Simulation summary

According to HSE06, CsAsBr4 (P-1) has a theoretical band gap of 3.45 eV.
At the the study of a defect (r2SCAN, against HSE06's band edges) level, the Ru$_{Pd}$ defect in vysotskite (palladium sulfide) (#84) shows a defect's formation energy in mid-gap, under the growth that favours it of 1.39 eV.
At the HSE06 level, half-Heusler yttrium palladium bismuthide shows a theoretical least direct gap of 0.32 eV. As measured, YPdBi (F-43m) has a band gap of 0.1 eV (4.6 K, scanning tunnelling spectroscopy).
At the r2SCAN level, interstitial S in FeCo4Ga (C2/m) shows a volume that one added S atom takes up of 18.3 Å³ and a change of the cell's net moment with one S atom added of -2.5 μB.
According to r2SCAN, the Co$_{i}$ defect in CuAg intermetallic (#129) (remark: with one Cu atom pushed out of its site) has a volume that one added Co atom takes up of 27.4 Å³.
At the r2SCAN level, a (001) slab of Sc$_2$CoIr$_5$B$_2$ (scandium cobalt iridium boride) (#127) shows a surface energy of 2.74 J/m².
At the r2SCAN+rVV10 level, KBiCu$_2$S$_3$ (potassium bismuth copper sulfide) (#2) shows a volume of 21.8 Å³ per atom.
At the LDA level, the v$_{Ga}$ (q = 0) defect in V$_5$Ga$_2$C$_3$ (vanadium gallium carbide) (#166) (Ga-rich) shows a formation energy of 2.47 eV.
At the r2SCAN level, La$_2$N$_3$Si (#64) shows a density of 6.44 g/cm³, an energy above competing phases of 35 meV/atom, a cohesive energy of 5.99 eV/atom and a states at Fermi level of 0.31 per eV per atom.
According to HSEsol, Ag8Ga8Te7SeS8 (P1) has a theoretical band gap with spin-orbit coupling of 1.49 eV, a density of 5.58 g/cm³ and an energy above competing phases of 28 meV/atom.
At the r2SCAN+rVV10 level, the (310) tetragonal thallium indium ditelluride surface shows a surface energy of 0.38 J/m².
At the r2SCAN level, CaGe$_4$O$_9$ (#150) shows a theoretical band gap of 3.96 eV.
At the r2SCAN level, a (11$\bar{2}$) slab of Ti$_4$TaMo intermetallic (#12) shows a work function of 4.38 eV.
At the band alignment in G0W0 (on r2SCAN's bands) level, the (100) surface of Ba4In6O13 (Iba2) shows a margin for making hydrogen at pH 7 by G0W0 of -0.37 eV, a margin for making oxygen at pH 7 by G0W0 of 1.28 eV and a limiting margin for splitting neutral water by G0W0 at the most stable face of -0.37 eV.
According to r2SCAN+rVV10, ZrSe$_3$ (zirconium triselenide) (#11) has a density of 5.66 g/cm³, an energy above competing phases of -62 meV/atom and a cohesive energy of 4.76 eV/atom.
According to r2SCAN+rVV10, BiTeSe (C2/m) has a density of 7.00 g/cm³, an energy above competing phases of 52 meV/atom and a cohesive energy of 2.86 eV/atom.
According to r2SCAN, a (0001) slab of Co$_3$Pd intermetallic (#194) has a surface energy of 2.04 J/m².
According to r2SCAN+rVV10, CN$_4$O$_2$Rb (#15) has a theoretical band gap of 1.54 eV.
At the r2SCAN level, ordered Sc$_{0.25}$Al$_{0.75}$N (#38) shows a formation energy of -1.57 eV per atom.
According to r2SCAN+rVV10, a (102) slab of MgInGaTe$_4$ (magnesium indium gallium telluride) (#82) has a surface energy of 0.52 J/m².
At the r2SCAN level, a (11$\bar{2}$) slab of Zr$_2$CuAs (zirconium copper arsenide) (#11) shows a work function of 3.88 eV.
According to r2SCAN+U+rVV10, LuWO$_4$ (lutetium tungsten oxide) (#13) has a theoretical least direct gap of 1.58 eV.
According to r2SCAN+rVV10, MgMnN$_2$ (magnesium manganese nitride) (#166) has a density of 4.96 g/cm³, an energy above competing phases of -190 meV/atom and a cohesive energy of 4.65 eV/atom.
At the r2SCAN+rVV10 level, AuSn3 (I-42m) shows a bulk modulus of 63 GPa.
At the r2SCAN level, RhPd$_{15}$B$_8$ (rhodium palladium boride) (#8) shows a formation energy of -0.29 eV per atom.
At the r2SCAN+rVV10 level, I$_2$ORb$_4$ (#139) shows a formation energy of -1.50 eV per atom.
At the r2SCAN level, BiGaO$_4$ (bismuth gallium oxide) (#65) shows a formation energy of -1.35 eV per atom.
At the MS2 level, the H$_{i}$ defect in ζ′-Ag$_2$Ga shows a change of the cell's net moment with one H atom added of 0.00 μB.
At the r2SCAN level, γ-yttrium disilicate (#14) shows a density of 4.05 g/cm³, an energy above competing phases of -22 meV/atom and a cohesive energy of 6.91 eV/atom. When it is measured, the density is 4.04 g/cm³ (γ, theoretical density).
According to r2SCAN+rVV10, matteuccite (NaHSO$_4$·H$_2$O) has a volume of 10.3 Å³ per atom. Measurements on it find a volume of 10.83 Å³/atom (diffraction).
At the r2SCAN level, a (310) slab of Mn$_4$FeC$_2$ (manganese iron carbide) (#5) shows an adsorption energy of O by r2SCAN of -1.335 eV.
At the r2SCAN level, Ti$_2$VC$_2$ (titanium vanadium carbide) (#12) shows a density of 4.91 g/cm³, an energy above competing phases of 73 meV/atom, a cohesive energy of 6.62 eV/atom and a states at Fermi level of 0.37 per eV per atom.